DFT results

* skutterudite CeFe4P12: B3LYP polycrystalline shear modulus G 127 GPa, Young's modulus (isotropic average) 294 GPa, isotropic transverse contraction ratio 0.161, C11 317 GPa, C12 57.9 GPa, C13 57.9 GPa
* Tl3AsSe3 (R3m): optB86b-vdW polycrystalline shear modulus G 7.27 GPa, Young's modulus (isotropic average) 19.8 GPa, isotropic transverse contraction ratio 0.358, C11 31.8 GPa, C12 17.1 GPa, C13 19.7 GPa; vs measured: C11 = 33.9 GPa (acoustic velocity)
* tetragonal lead fluorobromide (P4/nmm): DFT-r2SCAN polycrystalline shear modulus G 17.4 GPa, Young's modulus (isotropic average) 45.3 GPa, C11 77.8 GPa, C12 39.0 GPa, C13 32.6 GPa, C33 33.7 GPa
* hexagonal Ag1 Ge1 Yb1 (P-62m): optB86b-vdW polycrystalline shear modulus G 34.6 GPa, Young's modulus (isotropic average) 89.9 GPa, isotropic transverse contraction ratio 0.301, C11 112 GPa, C12 49.1 GPa, C13 63.2 GPa; vs measured: C11 = 61.8 GPa (ZrNiAl type, single crystal, 4.2 K, ultrasonic phase comparison)
* C15 CaAl2 (Fd-3m): DFT-r2SCAN polycrystalline shear modulus G 45.4 GPa, Young's modulus (isotropic average) 109 GPa, isotropic transverse contraction ratio 0.201, C11 123 GPa, C12 29.7 GPa, C13 29.7 GPa; vs measured: Young's modulus = 85.5 GPa (nanoindentation), C11 = 97 GPa
* Mn3Al2Si3O12 garnet: BEEF-vdW polycrystalline shear modulus G 83.9 GPa, Young's modulus (isotropic average) 214 GPa, isotropic transverse contraction ratio 0.276, C11 275 GPa, C12 102 GPa, C13 102 GPa; vs measured: shear modulus = 93.35 GPa (garnet, 298 K, Hill average from single-crystal constants, resonance), Poisson's ratio = 0.274 (garnet, single crystal, 298 K, Hill average of single-crystal constants, resonance), C11 = 310 GPa (295 K, Brillouin scattering), C12 = 114 GPa (295 K, Brillouin scattering)
* Mo (Im-3m): rVV10 polycrystalline shear modulus G 119 GPa, Young's modulus (isotropic average) 308 GPa, isotropic transverse contraction ratio 0.297, C11 448 GPa, C12 156 GPa, C13 156 GPa; vs measured: shear modulus = 119.64 GPa (polycrystal, 298 K), Young's modulus = 343 GPa (bcc), Poisson's ratio = 0.32 (bcc, 298 K), C11 = 460 GPa (bcc), C12 = 167.6 GPa (single crystal, 300 K, adiabatic)
* rock-salt lithium chloride: PBE0 polycrystalline shear modulus G 22.2 GPa, Young's modulus (isotropic average) 54.7 GPa, isotropic transverse contraction ratio 0.230, C11 56.4 GPa, C12 22.5 GPa, C13 22.5 GPa; vs measured: shear modulus = 19.23 GPa (rock salt, 295 K, Hill average of single-crystal constants, ultrasonic pulse), Young's modulus = 47.97 GPa (NaCl structure, polycrystal, 298 K, Voigt-Reuss-Hill average of single-crystal constants, from single-crystal elastic constants), Poisson's ratio = 0.248 (NaCl structure, polycrystal, 298 K, Voigt-Reuss-Hill average of single-crystal constants, from single-crystal elastic constants), C11 = 49.27 GPa (single crystal, 300 K), C12 = 22.8 GPa (NaCl structure, single crystal, 298 K, adiabatic, ultrasonic)
* chalcopyrite CdSnAs2 (I-42d): r2SCAN+rVV10 polycrystalline shear modulus G 25.3 GPa, Young's modulus (isotropic average) 66.3 GPa, isotropic transverse contraction ratio 0.309, C11 79.6 GPa, C12 46.8 GPa, C13 47.4 GPa; vs measured: Young's modulus = 75 GPa
* orthorhombic magnesium chromite (Cmcm): r2SCAN0 polycrystalline shear modulus G 115 GPa, Young's modulus (isotropic average) 293 GPa, isotropic transverse contraction ratio 0.276, C11 449 GPa, C12 119 GPa, C13 75.7 GPa
* cubic Bi1 Gd1 Pd1 (F-43m): AM05 polycrystalline shear modulus G 40.0 GPa, Young's modulus (isotropic average) 104 GPa, isotropic transverse contraction ratio 0.294, C11 138 GPa, C12 56.9 GPa, C13 56.9 GPa; vs measured: Young's modulus = 102 GPa (half-Heusler, polycrystal, spark plasma sintered, PEM)
* C49 zirconium disilicide: OFR2 polycrystalline shear modulus G 97.6 GPa, Young's modulus (isotropic average) 236 GPa, isotropic transverse contraction ratio 0.209, C11 257 GPa, C12 84.6 GPa, C13 96.5 GPa; vs measured: Young's modulus = 234.8 GPa (ceramic, 293 K, hot pressed, grain size 20-30 um), Poisson's ratio = 0.22
* cubic lead fluoride: PBE+D3 polycrystalline shear modulus G 22.9 GPa, Young's modulus (isotropic average) 62.0 GPa, isotropic transverse contraction ratio 0.353, C11 105 GPa, C12 52.5 GPa, C13 52.5 GPa; vs measured: shear modulus = 22.97 GPa (fluorite, 300 K, Hill average of single-crystal elastic constants, ultrasonic pulse), Young's modulus = 60.6 GPa (β), Poisson's ratio = 0.334 (fluorite, single crystal, 298 K, Hill average of single-crystal constants, resonance), C11 = 91 GPa (cubic), C12 = 47.2 GPa (fluorite, single crystal)
* orthorhombic H4 Mg10 O18 Si3 (Pnn2): MS2 polycrystalline shear modulus G 97.6 GPa, Young's modulus (isotropic average) 241 GPa, isotropic transverse contraction ratio 0.236, C11 278 GPa, C12 71.3 GPa, C13 96.7 GPa; vs measured: H4 Mg10 O18 Si3 (superhydrous B, Pnnm): shear modulus = 96.99 GPa (Hill average of single-crystal elastic constants), Poisson's ratio = 0.24 (Hill average of single-crystal elastic constants)
* CoP3 (Im-3): optB86b-vdW polycrystalline shear modulus G 120 GPa, Young's modulus (isotropic average) 285 GPa, isotropic transverse contraction ratio 0.190, C11 326 GPa, C12 67.2 GPa, C13 67.2 GPa
* fluorite-type barium fluoride: revTPSS polycrystalline shear modulus G 24.9 GPa, Young's modulus (isotropic average) 65.1 GPa, isotropic transverse contraction ratio 0.307, C11 89.4 GPa, C12 39.9 GPa, C13 39.9 GPa; vs measured: shear modulus = 25 GPa, Young's modulus = 65.4 GPa (298 K, Hill average of single-crystal elastic constants), Poisson's ratio = 0.303 (295 K, Hill average of single-crystal elastic constants), C11 = 90.4 GPa (fluorite, single crystal), C12 = 40 GPa (CaF2 type, single crystal, 298 K)
* huntite-type gadolinium iron borate: DFT-HSE06 polycrystalline shear modulus G 61.3 GPa, Young's modulus (isotropic average) 165 GPa, isotropic transverse contraction ratio 0.348, C11 341 GPa, C12 189 GPa, C13 109 GPa
* orthorhombic chrome carbide: optB88-vdW polycrystalline shear modulus G 164 GPa, Young's modulus (isotropic average) 421 GPa, isotropic transverse contraction ratio 0.281, C11 470 GPa, C12 218 GPa, C13 240 GPa; vs measured: shear modulus = 182 GPa (polycrystal, ultrasonic interferometry), Young's modulus = 380 GPa (orthorhombic), Poisson's ratio = 0.26 (polycrystal, ultrasonic interferometry)
* matlockite-type barium fluorochloride: vdW-DF3-opt2 polycrystalline shear modulus G 21.2 GPa, Young's modulus (isotropic average) 55.5 GPa, isotropic transverse contraction ratio 0.308, C11 78.0 GPa, C12 27.9 GPa, C13 38.3 GPa; vs measured: C11 = 71.9 GPa (sound velocities), C12 = 28.2 GPa (sound velocities), C13 = 31.9 GPa (sound velocities)
* cubic niobium nitride (Fm-3m): B3LYP polycrystalline shear modulus G 129 GPa, Young's modulus (isotropic average) 340 GPa, isotropic transverse contraction ratio 0.320, C11 636 GPa, C12 153 GPa, C13 153 GPa; vs measured: shear modulus = 165 GPa (Voigt average of elastic constants measured by neutron scattering), Young's modulus = 400 GPa (sound velocity), Poisson's ratio = 0.26 (sound velocity), C11 = 608 GPa (295 K, neutron scattering), C12 = 134 GPa (295 K, neutron scattering)
* cubic europium titanate: revPBE polycrystalline shear modulus G 95.6 GPa, Young's modulus (isotropic average) 240 GPa, isotropic transverse contraction ratio 0.258, C11 303 GPa, C12 97.0 GPa, C13 97.0 GPa; vs measured: Young's modulus = 280 GPa (from the resonant ultrasound elastic moduli of Li et al.), C11 = 307.2 GPa (cubic perovskite, single crystal, 288 K, resonant ultrasound spectroscopy), C12 = 107.1 GPa (at 288 K, by resonant ultrasound spectroscopy, on a single crystal)
* α-strontium: vdW-DF2 polycrystalline shear modulus G 6.97 GPa, Young's modulus (isotropic average) 17.6 GPa, isotropic transverse contraction ratio 0.263, C11 15.3 GPa, C12 10.9 GPa, C13 10.9 GPa; vs measured: shear modulus = 6.03 GPa (α (A1), 298 K), Young's modulus = 15.7 GPa, Poisson's ratio = 0.28 (fcc, polycrystal), C11 = 14.7 GPa (single crystal, 298 K), C12 = 12.04 GPa (from measured phonon spectra)
* Y3Fe5O12 (Ia-3d): B3LYP polycrystalline shear modulus G 76.4 GPa, Young's modulus (isotropic average) 197 GPa, isotropic transverse contraction ratio 0.289, C11 256 GPa, C12 105 GPa, C13 105 GPa; vs measured: shear modulus = 78.1 GPa (garnet, 296 K, Hill average of single-crystal stiffnesses), Young's modulus = 201.7 GPa (garnet, 296 K, Hill average of single-crystal stiffnesses), Poisson's ratio = 0.295 (garnet, 298 K, Hill average of single-crystal stiffnesses), C11 = 269 GPa (garnet, single crystal, 298 K), C12 = 110.6 GPa (garnet, 298 K)
* gadolinium aluminate perovskite: DFT-HSE06 polycrystalline shear modulus G 122 GPa, Young's modulus (isotropic average) 306 GPa, isotropic transverse contraction ratio 0.248, C11 301 GPa, C12 127 GPa, C13 121 GPa; vs measured: shear modulus = 120 GPa (perovskite, isotropic aggregate)
* orthorhombic dinickel silicide (Pnma): rVV10 polycrystalline shear modulus G 59.3 GPa, Young's modulus (isotropic average) 161 GPa, isotropic transverse contraction ratio 0.357, C11 208 GPa, C12 148 GPa, C13 142 GPa; vs measured: Young's modulus = 160.88 GPa
* rhombohedral bismuth telluride (R-3m): OFR2 polycrystalline shear modulus G 15.1 GPa, Young's modulus (isotropic average) 36.9 GPa, isotropic transverse contraction ratio 0.224, C11 63.8 GPa, C12 16.8 GPa, C13 12.7 GPa; vs measured: shear modulus = 18 GPa (polycrystal, 300 K, resonant ultrasound), Young's modulus = 32 GPa, C11 = 68.5 GPa (280 K, ultrasound), C12 = 21.77 GPa (single crystal, 300 K), C13 = 27.04 GPa (single crystal, 300 K, sound velocity)
* stibnite Sb2S3 (Pnma): vdW-DF-cx polycrystalline shear modulus G 19.3 GPa, Young's modulus (isotropic average) 48.6 GPa, isotropic transverse contraction ratio 0.257, C11 40.3 GPa, C12 19.2 GPa, C13 15.6 GPa
* siderite (iron carbonate): AM05 polycrystalline shear modulus G 43.7 GPa, Young's modulus (isotropic average) 117 GPa, isotropic transverse contraction ratio 0.334, C11 219 GPa, C12 112 GPa, C13 80.1 GPa; vs measured: shear modulus = 51 GPa (siderite), Poisson's ratio = 0.32 (siderite, isotropic polycrystalline average), C11 = 229 GPa (by Brillouin spectroscopy), C12 = 112 GPa (by Brillouin spectroscopy), C13 = 75 GPa (by Brillouin spectroscopy); FeCO3 (siderite, R-3c): Young's modulus = 125 GPa (film, 298 K, average, polycrystalline corrosion scale grown on carbon steel, Vickers micro-indentation)
* rhodium: AM05 polycrystalline shear modulus G 177 GPa, Young's modulus (isotropic average) 444 GPa, isotropic transverse contraction ratio 0.252, C11 475 GPa, C12 211 GPa, C13 211 GPa; vs measured: shear modulus = 149.9 GPa, Young's modulus = 378 GPa, Poisson's ratio = 0.26 (fcc), C11 = 413 GPa (fcc, 300 K), C12 = 194 GPa (single crystal)
* chalcopyrite CuGaTe2 (I-42d): DFT-PBE polycrystalline shear modulus G 24.7 GPa, Young's modulus (isotropic average) 63.2 GPa, isotropic transverse contraction ratio 0.278, C11 69.2 GPa, C12 37.2 GPa, C13 36.7 GPa; vs measured: Young's modulus = 60.4 GPa (chalcopyrite, ultrasound)
* delafossite palladium cobaltate (R-3m): LAK polycrystalline shear modulus G 88.5 GPa, Young's modulus (isotropic average) 231 GPa, isotropic transverse contraction ratio 0.305, C11 317 GPa, C12 112 GPa, C13 110 GPa
* RbTi2(PO4)3 (R-3c): vdW-DF-cx polycrystalline shear modulus G 58.0 GPa, Young's modulus (isotropic average) 149 GPa, isotropic transverse contraction ratio 0.288, C11 163 GPa, C12 65.0 GPa, C13 102 GPa